Relaxed structures from a DFT study of interstitial Ni in Sb2Se3 (Pnma)

They can include metastable forms and reference structures, such as a clean host or a free molecule. Learned potentials proposed many of the starting structures, and made any amorphous part.

A periodic cell (NiSb24Se36, charge +2), relaxed in r2SCAN+rVV10 with forces of up to 0.15 eV/Å left:
61
Lattice="0 0 -11.609 0 -11.9659 0 -12.0115 0 0" pbc="T T T"
Se -11.178 -9.043 -11.122
Sb -4.275 -8.937 -11.115
Sb -4.282 -4.972 -11.108
Sb -4.286 -0.93 -11.102
Se -10.566 -5.022 -10.919
Se -10.556 -1.088 -10.93
Se -6.636 -8.947 -10.006
Se -6.663 -4.953 -10.003
Se -6.673 -0.974 -10.006
Sb -11.859 -3.05 -9.737
Sb -12.001 -6.963 -9.576
Sb -11.969 -11.126 -9.546
Se -3.46 -10.933 -9.291
Se -3.465 -6.965 -9.285
Se -3.459 -2.962 -9.298
Se -9.541 -11.003 -8.312
Se -9.551 -7.071 -8.348
Se -9.539 -3.043 -8.182
Sb -5.619 -10.943 -7.706
Sb -5.623 -6.911 -7.696
Sb -5.556 -2.941 -7.662
Se -0.66 -9.028 -7.327
Se -0.68 -5.111 -7.213
Se -0.677 -0.965 -7.186
Sb -10.174 -9.034 -6.65
Sb -10.214 -4.981 -6.447
Sb -10.199 -1.165 -6.392
Se -4.436 -8.922 -6.303
Se -4.437 -4.946 -6.312
Se -4.427 -0.923 -6.315
Sb -1.68 -3.041 -5.357
Se -7.574 -10.988 -5.179
Se -7.574 -6.997 -5.165
Sb -1.686 -11.009 -5.146
Sb -1.713 -7.037 -5.062
Se -7.538 -2.994 -5.123
Se -11.22 -3.057 -4.469
Se -11.202 -11.116 -4.31
Se -11.21 -6.906 -4.309
Sb -6.301 -8.991 -3.996
Sb -6.388 -0.997 -3.757
Sb -6.398 -4.999 -3.746
Se -2.409 -4.97 -3.471
Se -2.408 -1.098 -3.514
Se -2.247 -9.024 -3.126
Sb -11.142 -9.005 -2.739
Se -8.462 -8.95 -2.159
Se -8.562 -4.979 -2.158
Se -8.556 -0.965 -2.165
Sb -0.259 -1.034 -1.85
Sb -0.233 -4.982 -1.822
Se -5.371 -2.973 -1.458
Se -5.402 -10.938 -1.374
Se -5.39 -6.953 -1.38
Ni -0.955 -9.006 -1.083
Se -1.555 -3.004 -0.586
Se -1.62 -11.179 -0.532
Se -1.591 -6.812 -0.532
Sb -7.763 -2.97 -0.429
Sb -7.741 -11.028 -0.243
Sb -7.724 -6.881 -0.23

A periodic cell (NiSb24Se36, charge +2, atomic moments summing to 1.7 μB), relaxed in r2SCAN+rVV10 with forces of up to 0.11 eV/Å left:
61
Lattice="0 0 -11.609 0 -11.9659 0 -12.0115 0 0" pbc="T T T"
Sb -4.789 -8.973 -11.596
Sb -4.152 -4.948 -11.112
Sb -4.162 -1.002 -11.121
Se -10.44 -5.041 -10.982
Se -10.453 -1.014 -10.996
Se -10.404 -9.007 -10.869
Ni -2.579 -8.94 -10.631
Se -6.803 -8.972 -10.083
Se -6.557 -5.023 -10.096
Se -6.564 -0.955 -10.094
Sb -11.686 -11.014 -9.661
Sb -11.663 -6.988 -9.644
Sb -11.608 -3.022 -9.639
Se -3.29 -10.916 -9.31
Se -3.276 -7.001 -9.292
Se -3.399 -2.983 -9.335
Se -9.454 -3 -8.076
Se -9.494 -11.004 -8.016
Se -9.478 -6.972 -8.005
Sb -5.511 -10.908 -7.804
Sb -5.508 -6.996 -7.804
Sb -5.629 -2.966 -7.819
Se -0.621 -8.969 -7.257
Se -0.629 -4.91 -7.197
Se -0.652 -1.049 -7.216
Se -4.441 -4.943 -6.428
Se -4.438 -0.986 -6.432
Se -4.425 -8.949 -6.327
Sb -10.216 -5.046 -6.289
Sb -10.241 -0.977 -6.302
Sb -10.257 -9.001 -6.211
Sb -1.734 -10.93 -5.336
Sb -1.715 -6.973 -5.346
Sb -1.767 -2.967 -5.303
Se -7.528 -11.016 -5.222
Se -7.524 -6.996 -5.217
Se -7.53 -3.022 -5.211
Se -11.35 -10.993 -4.304
Se -11.338 -6.95 -4.3
Se -11.459 -2.971 -4.006
Sb -6.381 -9.001 -3.895
Sb -6.335 -4.997 -3.916
Sb -6.345 -1.033 -3.909
Se -2.428 -8.949 -3.506
Se -2.562 -5.028 -3.506
Se -2.566 -0.923 -3.501
Se -8.571 -8.983 -2.259
Se -8.496 -4.932 -2.265
Se -8.497 -1.059 -2.258
Sb -0.371 -4.917 -2.067
Sb -0.35 -1.034 -2.089
Sb -0.245 -8.95 -1.964
Se -5.407 -11.009 -1.522
Se -5.413 -6.945 -1.532
Se -5.248 -2.993 -1.444
Se -1.474 -2.959 -0.629
Sb -7.877 -11.056 -0.492
Se -1.541 -10.706 -0.456
Se -1.511 -7.158 -0.457
Sb -7.875 -6.924 -0.503
Sb -7.62 -3.014 -0.376

A periodic cell (NiSb24Se36, charge +4), relaxed in r2SCAN+rVV10 with forces of up to 0.10 eV/Å left:
61
Lattice="0 0 -11.609 0 -11.9659 0 -12.0115 0 0" pbc="T T T"
Se -11.169 -9.148 -11.154
Sb -4.333 -8.836 -11.132
Sb -4.319 -4.865 -11.101
Sb -4.328 -0.84 -11.119
Se -10.593 -5.093 -10.934
Se -10.577 -1.164 -10.911
Se -6.672 -8.834 -9.973
Se -6.704 -4.848 -9.997
Se -6.708 -0.877 -9.982
Sb -11.886 -3.117 -9.695
Sb -11.944 -7.037 -9.578
Sb -11.967 -11.16 -9.456
Se -3.46 -10.855 -9.33
Se -3.484 -6.869 -9.302
Se -3.494 -2.883 -9.31
Se -9.528 -7.162 -8.37
Se -9.548 -11.074 -8.316
Se -9.535 -3.133 -8.202
Sb -5.616 -10.881 -7.751
Sb -5.615 -6.801 -7.712
Sb -5.569 -2.845 -7.633
Se -0.655 -9.122 -7.385
Se -0.693 -5.187 -7.274
Se -0.67 -1.061 -7.205
Sb -10.171 -9.121 -6.641
Sb -10.204 -5.088 -6.499
Sb -10.19 -1.287 -6.374
Se -4.444 -8.828 -6.33
Se -4.437 -4.837 -6.299
Se -4.419 -0.824 -6.326
Sb -1.626 -3.179 -5.31
Se -7.579 -10.9 -5.213
Se -7.603 -6.914 -5.166
Sb -1.671 -11.131 -5.097
Se -7.55 -2.894 -5.125
Sb -1.73 -7.195 -4.979
Se -11.161 -3.179 -4.478
Se -11.158 -11.196 -4.309
Se -11.201 -7.005 -4.295
Sb -6.255 -8.91 -4.102
Sb -6.381 -0.904 -3.779
Sb -6.417 -4.921 -3.74
Se -2.426 -5.077 -3.466
Se -2.374 -1.194 -3.484
Se -2.29 -9.121 -3.097
Sb -11.028 -9.084 -2.745
Se -8.483 -8.856 -2.159
Se -8.593 -4.873 -2.152
Se -8.563 -0.852 -2.175
Sb -0.256 -5.107 -1.759
Sb -0.181 -1.153 -1.737
Se -5.372 -2.885 -1.491
Se -5.437 -10.837 -1.369
Se -5.436 -6.871 -1.4
Ni -0.902 -9.13 -1.136
Se -1.579 -3.105 -0.575
Se -1.652 -11.273 -0.54
Se -1.632 -6.978 -0.506
Sb -7.765 -2.853 -0.474
Sb -7.763 -10.935 -0.222
Sb -7.736 -6.746 -0.197

A periodic cell (NiSb24Se36, charge +4, atomic moments summing to 1.5 μB), relaxed in r2SCAN+rVV10 with forces of up to 0.13 eV/Å left:
61
Lattice="0 0 -11.609 0 -11.9659 0 -12.0115 0 0" pbc="T T T"
Se -11.17 -9.134 -11.143
Sb -4.33 -8.853 -11.108
Sb -4.305 -4.895 -11.098
Sb -4.349 -0.846 -11.096
Se -10.594 -5.082 -10.931
Se -10.586 -1.155 -10.929
Se -6.671 -8.856 -9.971
Se -6.686 -4.875 -9.995
Se -6.716 -0.896 -9.975
Sb -11.881 -3.115 -9.707
Sb -11.983 -7.036 -9.577
Sb -11.982 -11.165 -9.48
Se -3.478 -10.878 -9.302
Se -3.48 -6.879 -9.279
Se -3.499 -2.87 -9.312
Se -9.54 -7.137 -8.385
Se -9.553 -11.077 -8.335
Se -9.528 -3.115 -8.213
Sb -5.645 -10.89 -7.715
Sb -5.631 -6.809 -7.708
Sb -5.579 -2.853 -7.617
Se -0.648 -9.108 -7.39
Se -0.679 -5.184 -7.264
Se -0.667 -1.046 -7.186
Sb -10.165 -9.109 -6.673
Sb -10.2 -5.072 -6.508
Sb -10.189 -1.28 -6.382
Se -4.44 -8.847 -6.315
Se -4.428 -4.846 -6.306
Se -4.424 -0.837 -6.305
Sb -1.631 -3.158 -5.323
Se -7.586 -10.907 -5.198
Se -7.593 -6.909 -5.162
Sb -1.679 -11.113 -5.117
Se -7.54 -2.903 -5.121
Sb -1.725 -7.165 -4.999
Se -11.168 -3.157 -4.469
Se -11.162 -11.164 -4.298
Se -11.192 -6.995 -4.31
Sb -6.263 -8.906 -4.1
Sb -6.384 -0.904 -3.764
Sb -6.408 -4.919 -3.736
Se -2.404 -5.064 -3.472
Se -2.378 -1.183 -3.505
Se -2.27 -9.113 -3.119
Sb -11.027 -9.061 -2.768
Se -8.486 -8.91 -2.165
Se -8.574 -4.895 -2.151
Se -8.563 -0.882 -2.158
Sb -0.223 -5.076 -1.774
Sb -0.192 -1.14 -1.786
Se -5.366 -2.889 -1.455
Se -5.42 -6.884 -1.377
Se -5.46 -10.854 -1.337
Ni -0.895 -9.114 -1.152
Se -1.64 -11.27 -0.571
Se -1.568 -3.091 -0.601
Se -1.6 -6.944 -0.549
Sb -7.78 -2.882 -0.45
Sb -7.794 -10.97 -0.189
Sb -7.737 -6.772 -0.184

A periodic cell (NiSb24Se36), relaxed in r2SCAN+rVV10 with forces of up to 0.12 eV/Å left:
61
Lattice="0 0 -11.609 0 -11.9659 0 -12.0115 0 0" pbc="T T T"
Sb -4.308 -8.999 -11.122
Sb -4.287 -4.974 -11.149
Sb -4.288 -0.954 -11.126
Se -10.512 -8.984 -11.039
Se -10.507 -5.022 -10.993
Se -10.519 -1.051 -11.039
Se -6.679 -4.987 -10.117
Se -6.712 -8.873 -10.01
Se -6.683 -1.119 -10.002
Sb -11.678 -10.989 -9.703
Sb -11.715 -3.01 -9.651
Sb -11.707 -7.007 -9.637
Ni -7.434 -10.995 -9.409
Se -3.482 -6.967 -9.35
Se -3.506 -10.964 -9.33
Se -3.481 -2.997 -9.347
Se -9.421 -10.974 -8.192
Se -9.494 -6.983 -8.117
Se -9.498 -3.013 -8.13
Sb -5.625 -6.927 -7.734
Sb -5.629 -3.002 -7.73
Sb -5.653 -10.956 -7.625
Se -0.587 -0.967 -7.355
Se -0.587 -8.996 -7.342
Se -0.631 -4.976 -7.335
Se -4.458 -8.855 -6.363
Se -4.454 -1.054 -6.366
Sb -10.217 -8.941 -6.29
Sb -10.25 -4.997 -6.293
Se -4.438 -4.961 -6.343
Sb -10.206 -1.055 -6.325
Sb -1.692 -10.945 -5.367
Sb -1.716 -6.967 -5.399
Sb -1.708 -2.963 -5.414
Se -7.557 -7.014 -5.159
Se -7.561 -3.021 -5.169
Se -7.555 -11.004 -5.138
Se -11.311 -6.984 -4.394
Se -11.313 -2.98 -4.394
Se -11.318 -10.967 -4.346
Sb -6.376 -8.989 -3.786
Sb -6.368 -5.012 -3.821
Sb -6.391 -1.036 -3.789
Se -2.475 -8.951 -3.59
Se -2.439 -4.965 -3.616
Se -2.484 -0.991 -3.597
Se -8.577 -8.951 -2.268
Se -8.58 -4.991 -2.286
Se -8.585 -1.035 -2.258
Sb -0.314 -8.931 -2.004
Sb -0.306 -4.949 -1.969
Sb -0.321 -0.956 -2.026
Se -5.417 -6.985 -1.482
Se -5.411 -2.984 -1.473
Se -5.485 -10.972 -1.376
Se -1.53 -10.917 -0.689
Se -1.547 -6.918 -0.673
Se -1.541 -2.954 -0.676
Sb -7.816 -6.958 -0.466
Sb -7.815 -3.041 -0.466
Sb -7.931 -10.977 -0.402

A periodic cell (NiSb24Se36, charge +1, atomic moments summing to 0.9 μB), relaxed in r2SCAN+rVV10 with forces of up to 0.16 eV/Å left:
61
Lattice="0 0 -11.609 0 -11.9659 0 -12.0115 0 0" pbc="T T T"
Sb -4.294 -8.987 -11.091
Sb -4.302 -4.973 -11.149
Se -10.52 -1.041 -11.052
Sb -4.286 -0.964 -11.089
Se -10.513 -8.993 -11.048
Se -10.512 -5.017 -11
Se -6.699 -4.984 -10.114
Se -6.72 -8.849 -10.001
Se -6.709 -1.136 -10.003
Sb -11.696 -10.994 -9.718
Sb -11.705 -3.008 -9.65
Sb -11.699 -7.012 -9.641
Ni -7.445 -10.986 -9.398
Se -3.475 -10.962 -9.321
Se -3.49 -6.952 -9.334
Se -3.486 -3.009 -9.332
Se -9.467 -10.974 -8.183
Se -9.494 -6.989 -8.114
Se -9.5 -3.003 -8.12
Sb -5.652 -6.917 -7.747
Sb -5.655 -3.001 -7.742
Sb -5.609 -10.945 -7.622
Se -0.584 -0.976 -7.353
Se -0.587 -8.99 -7.347
Se -0.616 -4.978 -7.343
Se -4.462 -8.892 -6.389
Se -4.455 -4.953 -6.353
Se -4.461 -1.011 -6.389
Sb -10.231 -8.932 -6.278
Sb -10.243 -5.002 -6.3
Sb -10.219 -1.058 -6.305
Sb -1.686 -10.949 -5.378
Sb -1.709 -6.966 -5.4
Sb -1.698 -2.967 -5.406
Se -7.499 -10.998 -5.192
Se -7.55 -7.022 -5.137
Se -7.549 -3.008 -5.138
Se -11.315 -6.986 -4.392
Se -11.31 -2.982 -4.39
Se -11.328 -10.964 -4.335
Sb -6.353 -8.992 -3.782
Sb -6.347 -5.017 -3.807
Sb -6.359 -1.032 -3.785
Se -2.481 -8.952 -3.598
Se -2.446 -4.97 -3.616
Se -2.492 -0.99 -3.601
Se -8.582 -8.994 -2.268
Se -8.585 -4.992 -2.291
Se -8.586 -0.988 -2.259
Sb -0.334 -8.935 -1.998
Sb -0.34 -0.963 -2.014
Sb -0.337 -4.955 -1.948
Se -5.419 -6.999 -1.47
Se -5.413 -2.975 -1.466
Se -5.406 -10.97 -1.395
Se -1.552 -10.923 -0.684
Se -1.57 -6.931 -0.66
Se -1.564 -2.956 -0.666
Sb -7.843 -10.982 -0.486
Sb -7.828 -6.952 -0.483
Sb -7.824 -3.057 -0.479

A periodic cell (NiSb24Se36, charge +3, atomic moments summing to 0.8 μB), relaxed in r2SCAN+rVV10 with forces of up to 0.17 eV/Å left:
61
Lattice="0 0 -11.609 0 -11.9659 0 -12.0115 0 0" pbc="T T T"
Se -11.169 -9.042 -11.144
Sb -4.293 -8.933 -11.114
Sb -4.301 -4.965 -11.103
Sb -4.304 -0.931 -11.104
Se -10.578 -5.019 -10.925
Se -10.568 -1.081 -10.923
Se -6.647 -8.939 -9.99
Se -6.683 -4.948 -9.998
Se -6.688 -0.969 -9.999
Sb -11.878 -3.045 -9.731
Sb -11.979 -6.949 -9.577
Sb -11.964 -11.107 -9.525
Se -3.457 -10.934 -9.299
Se -3.474 -6.96 -9.287
Se -3.477 -2.962 -9.3
Se -9.538 -7.08 -8.363
Se -9.542 -10.996 -8.319
Se -9.533 -3.042 -8.196
Sb -5.612 -10.949 -7.713
Sb -5.624 -6.903 -7.696
Sb -5.565 -2.94 -7.638
Se -0.655 -9.031 -7.337
Se -0.676 -5.103 -7.238
Se -0.667 -0.961 -7.192
Sb -10.165 -9.029 -6.652
Sb -10.196 -4.98 -6.473
Sb -10.187 -1.17 -6.401
Se -4.437 -8.917 -6.303
Se -4.434 -4.941 -6.306
Se -4.42 -0.922 -6.315
Sb -1.649 -3.055 -5.331
Se -7.578 -10.987 -5.189
Se -7.589 -6.99 -5.166
Sb -1.68 -11.01 -5.127
Se -7.539 -2.99 -5.121
Sb -1.721 -7.072 -5.038
Se -11.186 -3.074 -4.475
Se -11.184 -11.113 -4.295
Se -11.204 -6.917 -4.309
Sb -6.294 -8.988 -4.032
Sb -6.387 -0.991 -3.759
Sb -6.401 -5.002 -3.743
Se -2.414 -4.979 -3.474
Se -2.392 -1.101 -3.499
Se -2.276 -9.026 -3.124
Sb -11.077 -9 -2.757
Se -8.485 -8.942 -2.162
Se -8.573 -4.976 -2.156
Se -8.558 -0.954 -2.164
Sb -0.241 -4.998 -1.806
Sb -0.228 -1.054 -1.815
Se -5.378 -2.97 -1.459
Se -5.42 -10.926 -1.375
Se -5.409 -6.959 -1.386
Ni -0.919 -9.018 -1.115
Se -1.629 -11.176 -0.55
Se -1.563 -3.014 -0.579
Se -1.606 -6.845 -0.529
Sb -7.775 -2.966 -0.444
Sb -7.745 -11.037 -0.218
Sb -7.725 -6.859 -0.209

A periodic cell (NiSb24Se36, charge +3, atomic moments summing to 2.4 μB), relaxed in r2SCAN+rVV10 with forces of up to 0.13 eV/Å left:
61
Lattice="0 0 -11.609 0 -11.9659 0 -12.0115 0 0" pbc="T T T"
Se -11.059 -9.04 -11.064
Sb -4.304 -8.942 -11.1
Sb -4.286 -4.986 -11.09
Sb -4.312 -0.943 -11.092
Se -10.55 -5 -10.939
Se -10.551 -1.073 -10.93
Se -6.66 -8.953 -9.994
Se -6.686 -4.971 -10.006
Se -6.703 -0.978 -9.989
Sb -11.857 -3.033 -9.727
Sb -11.94 -6.953 -9.621
Sb -11.901 -11.081 -9.51
Se -3.477 -10.954 -9.286
Se -3.483 -6.964 -9.27
Se -3.487 -2.969 -9.297
Se -9.507 -11.003 -8.299
Se -9.516 -7.032 -8.324
Se -9.512 -3.03 -8.208
Sb -5.638 -10.968 -7.712
Sb -5.649 -6.897 -7.711
Sb -5.579 -2.946 -7.625
Se -0.634 -9.025 -7.357
Se -0.641 -5.047 -7.241
Se -0.619 -0.982 -7.212
Sb -10.145 -9.016 -6.634
Sb -10.161 -4.976 -6.473
Sb -10.159 -1.174 -6.393
Se -4.476 -8.922 -6.301
Se -4.44 -4.947 -6.309
Se -4.434 -0.929 -6.309
Sb -1.618 -3.046 -5.327
Se -7.581 -11.01 -5.192
Se -7.587 -6.984 -5.168
Sb -1.72 -10.966 -5.129
Sb -1.747 -7.045 -5.117
Se -7.531 -3.003 -5.106
Se -11.208 -6.917 -4.357
Se -11.182 -3.047 -4.432
Se -11.202 -11.068 -4.287
Sb -6.309 -8.994 -4.059
Sb -6.39 -5.011 -3.734
Sb -6.388 -0.996 -3.743
Se -2.417 -4.982 -3.489
Se -2.413 -1.059 -3.486
Se -2.304 -8.999 -3.258
Sb -11.089 -8.972 -2.774
Se -8.535 -8.984 -2.187
Se -8.567 -4.988 -2.157
Se -8.566 -0.974 -2.157
Sb -0.249 -4.991 -1.803
Sb -0.233 -1.051 -1.809
Se -5.377 -2.982 -1.459
Se -5.46 -10.927 -1.359
Se -5.427 -6.983 -1.376
Ni -0.946 -9.041 -1.107
Se -1.56 -3.011 -0.597
Se -1.663 -11.241 -0.521
Se -1.605 -6.796 -0.514
Sb -7.778 -2.988 -0.45
Sb -7.776 -11.073 -0.194
Sb -7.741 -6.87 -0.199

A periodic cell (NiSb24Se36, charge +3, atomic moments summing to 1 μB), relaxed in r2SCAN+rVV10 with forces of up to 0.16 eV/Å left:
61
Lattice="0 0 -11.609 0 -11.9659 0 -12.0115 0 0" pbc="T T T"
Sb -4.158 -9.087 -11.061
Se -10.68 -8.806 -11.061
Sb -4.268 -5.13 -11.109
Sb -4.28 -1.13 -11.12
Se -10.562 -4.872 -10.961
Se -10.523 -0.879 -10.978
Se -6.67 -5.181 -10.058
Se -6.68 -1.164 -10.072
Ni -8.712 -8.649 -9.856
Se -6.475 -9.335 -9.804
Sb -11.759 -2.845 -9.655
Sb -11.765 -10.866 -9.625
Sb -11.89 -6.769 -9.58
Se -3.452 -11.164 -9.279
Se -3.429 -7.11 -9.283
Se -3.496 -3.146 -9.306
Se -9.389 -10.513 -8.367
Se -9.516 -6.933 -8.268
Se -9.505 -2.838 -8.103
Sb -5.629 -7.141 -7.683
Sb -5.643 -3.153 -7.719
Sb -5.609 -11.169 -7.648
Se -0.622 -4.859 -7.385
Se -0.636 -0.779 -7.41
Se -0.682 -8.82 -7.336
Se -4.471 -9.132 -6.343
Sb -10.291 -8.779 -6.316
Se -4.478 -5.133 -6.327
Sb -10.258 -4.724 -6.301
Se -4.458 -1.25 -6.273
Sb -10.334 -0.905 -6.286
Sb -1.727 -10.759 -5.403
Sb -1.694 -6.734 -5.426
Sb -1.793 -2.749 -5.34
Se -7.537 -7.193 -5.199
Se -7.553 -11.184 -5.114
Se -7.584 -3.241 -5.043
Se -11.199 -2.804 -4.518
Se -11.321 -6.833 -4.355
Se -11.352 -10.82 -4.334
Sb -6.382 -9.188 -3.816
Sb -6.34 -5.224 -3.819
Sb -6.356 -1.195 -3.73
Se -2.539 -8.801 -3.632
Se -2.383 -4.743 -3.595
Se -2.448 -0.865 -3.56
Se -8.581 -9.111 -2.236
Sb -0.346 -8.777 -2.219
Se -8.561 -1.183 -2.191
Se -8.546 -5.252 -2.149
Sb -0.301 -0.809 -1.882
Sb -0.269 -4.794 -1.836
Se -5.371 -11.119 -1.455
Se -5.346 -7.228 -1.366
Se -5.366 -3.183 -1.442
Se -1.501 -10.767 -0.683
Se -1.554 -6.786 -0.737
Se -1.565 -2.811 -0.593
Sb -7.777 -11.235 -0.481
Sb -7.758 -7.179 -0.486
Sb -7.699 -3.198 -0.287

A periodic cell (NiSb24Se36, charge +3, atomic moments summing to 0.8 μB), relaxed in r2SCAN+rVV10:
61
Lattice="0 0 -11.609 0 -11.9659 0 -12.0115 0 0" pbc="T T T"
Sb -4.143 -4.946 -11.126
Sb -4.164 -1.015 -11.148
Se -10.451 -5.056 -10.986
Se -10.473 -0.99 -11.006
Se -10.391 -9.008 -10.843
Ni -2.598 -8.943 -10.638
Se -6.801 -8.97 -10.092
Se -6.541 -5.035 -10.094
Se -6.551 -0.939 -10.093
Sb -11.613 -3.022 -9.678
Sb -11.684 -11 -9.64
Sb -11.653 -6.994 -9.616
Se -3.382 -2.985 -9.361
Se -3.253 -10.855 -9.304
Se -3.23 -7.054 -9.269
Se -9.462 -2.998 -8.089
Se -9.48 -11.004 -8.008
Se -9.457 -6.976 -7.984
Sb -5.503 -10.882 -7.807
Sb -5.508 -7.016 -7.806
Sb -5.617 -2.961 -7.848
Se -0.608 -8.978 -7.232
Se -0.636 -4.908 -7.172
Se -0.652 -1.054 -7.188
Se -4.414 -4.953 -6.477
Se -4.407 -0.975 -6.482
Se -4.429 -8.946 -6.294
Sb -10.201 -5.047 -6.3
Sb -10.221 -0.977 -6.324
Sb -10.247 -9.006 -6.186
Sb -1.808 -2.967 -5.368
Sb -1.733 -10.923 -5.317
Sb -1.712 -6.998 -5.345
Se -7.519 -11.016 -5.23
Se -7.514 -6.986 -5.22
Se -7.519 -3.014 -5.237
Se -11.351 -11.002 -4.271
Se -11.339 -6.944 -4.275
Se -11.496 -2.985 -3.955
Sb -6.376 -9 -3.895
Sb -6.343 -4.988 -3.925
Sb -6.359 -1.03 -3.907
Se -2.423 -8.944 -3.474
Se -2.614 -5.027 -3.538
Se -2.601 -0.929 -3.515
Se -8.579 -8.98 -2.26
Se -8.478 -4.911 -2.259
Se -8.488 -1.073 -2.252
Sb -0.424 -4.881 -2.163
Sb -0.382 -1.064 -2.153
Sb -0.232 -8.956 -1.948
Se -5.406 -11.014 -1.536
Se -5.414 -6.933 -1.548
Se -5.228 -2.995 -1.411
Se -1.474 -2.962 -0.639
Sb -7.879 -11.05 -0.499
Sb -7.876 -6.921 -0.508
Se -1.588 -10.639 -0.378
Se -1.54 -7.254 -0.344
Sb -7.615 -3.013 -0.347
Sb -4.802 -8.969 -0.016

A periodic cell (NiSb24Se36, charge +4, atomic moments summing to 1.7 μB), relaxed in r2SCAN+rVV10 with forces of up to 0.17 eV/Å left:
61
Lattice="0 0 -11.609 0 -11.9659 0 -12.0115 0 0" pbc="T T T"
Sb -4.261 -0.724 -11.284
Sb -4.231 -8.861 -11.063
Se -10.47 -9.043 -11.005
Se -10.39 -5.071 -10.951
Se -10.43 -1.013 -10.941
Se -6.361 -4.908 -10.183
Se -6.607 -0.954 -10.158
Se -6.634 -8.879 -10.061
Se -2.843 -2.784 -9.774
Sb -11.661 -7.02 -9.697
Sb -11.671 -11.027 -9.647
Sb -11.533 -3.053 -9.586
Se -3.477 -10.864 -9.355
Se -3.387 -6.89 -9.233
Ni -4.16 -4.538 -9.097
Se -9.497 -7.045 -8.058
Se -9.501 -10.965 -8.041
Se -9.423 -3.041 -7.942
Sb -5.693 -10.938 -7.809
Sb -5.69 -7.042 -7.849
Se -0.663 -5.046 -7.254
Sb -6.073 -2.827 -7.313
Se -0.643 -0.989 -7.261
Se -0.669 -8.992 -7.084
Se -4.423 -4.773 -6.682
Se -4.433 -0.955 -6.525
Sb -10.188 -9.001 -6.373
Se -4.511 -8.977 -6.423
Sb -10.311 -5.004 -6.204
Sb -10.307 -1.063 -6.177
Sb -1.737 -3.014 -5.396
Sb -1.78 -7.065 -5.285
Se -7.586 -10.984 -5.189
Sb -1.773 -10.993 -5.229
Se -7.53 -6.964 -5.226
Se -7.565 -2.906 -5.037
Se -11.357 -3.031 -4.333
Se -11.455 -6.899 -4.066
Se -11.441 -11.15 -4.048
Sb -6.349 -8.973 -3.991
Sb -6.4 -5.068 -3.707
Sb -6.317 -0.834 -3.745
Se -2.538 -9.007 -3.466
Se -2.618 -4.942 -3.515
Se -2.618 -1.082 -3.507
Se -8.521 -8.944 -2.273
Se -8.558 -4.943 -2.241
Se -8.477 -0.977 -2.191
Sb -0.408 -5.154 -2.123
Sb -0.459 -0.935 -2.038
Sb -0.305 -9.01 -1.939
Se -5.402 -7.004 -1.654
Se -5.363 -2.917 -1.574
Se -5.362 -10.838 -1.492
Se -1.524 -10.97 -0.571
Se -1.501 -7.013 -0.595
Sb -7.818 -7.018 -0.541
Sb -7.762 -10.949 -0.407
Se -1.666 -3.025 -0.281
Sb -7.688 -2.936 -0.326
Sb -4.268 -4.985 -0.206

A periodic cell (NiSb24Se36, charge +1, atomic moments summing to 0.9 μB), relaxed in r2SCAN+rVV10 with forces of up to 0.12 eV/Å left:
61
Lattice="0 0 -11.609 0 -11.9659 0 -12.0115 0 0" pbc="T T T"
Sb -4.28 -8.958 -11.157
Sb -4.296 -4.978 -11.22
Sb -4.312 -0.972 -11.201
Se -10.494 -5.138 -11.097
Se -10.493 -0.911 -11.069
Se -10.495 -9.002 -11.003
Se -6.668 -4.996 -10.15
Ni -10.131 -3.033 -10.245
Se -6.656 -8.963 -10.102
Se -6.679 -0.987 -10.117
Sb -11.722 -10.973 -9.653
Sb -11.712 -7.02 -9.649
Sb -0.439 -3.019 -9.476
Se -3.473 -10.96 -9.374
Se -3.464 -6.964 -9.382
Se -3.565 -2.991 -9.369
Se -9.531 -10.962 -8.099
Se -9.52 -7.014 -8.107
Se -9.325 -3.027 -8.111
Sb -5.64 -10.93 -7.799
Sb -5.626 -6.945 -7.797
Sb -5.724 -2.954 -7.65
Se -0.625 -1.063 -7.462
Se -0.624 -4.959 -7.404
Se -0.668 -8.96 -7.275
Se -4.487 -8.934 -6.422
Sb -10.217 -5.004 -6.376
Se -4.473 -4.947 -6.404
Sb -10.238 -1.038 -6.382
Se -4.476 -0.956 -6.414
Sb -10.289 -9.007 -6.24
Sb -1.778 -10.887 -5.336
Sb -1.75 -6.992 -5.317
Sb -1.777 -2.975 -5.287
Se -7.588 -11.021 -5.197
Se -7.58 -6.984 -5.193
Se -7.542 -3.018 -5.182
Se -11.368 -11.012 -4.399
Se -11.362 -6.947 -4.328
Se -11.381 -2.989 -4.336
Sb -6.454 -9.006 -3.826
Sb -6.387 -5.027 -3.801
Sb -6.404 -1.004 -3.785
Se -2.472 -8.97 -3.559
Se -2.521 -4.971 -3.538
Se -2.52 -0.972 -3.549
Se -8.608 -8.983 -2.266
Se -8.57 -4.961 -2.227
Se -8.582 -1.022 -2.219
Sb -0.293 -4.95 -2.027
Sb -0.315 -0.959 -2.018
Sb -0.235 -8.951 -1.936
Se -5.395 -10.962 -1.522
Se -5.384 -6.986 -1.534
Se -5.415 -2.983 -1.478
Se -1.538 -10.916 -0.68
Se -1.511 -6.966 -0.696
Se -1.568 -2.93 -0.694
Sb -7.783 -10.984 -0.444
Sb -7.772 -6.982 -0.449
Sb -7.807 -3.008 -0.379
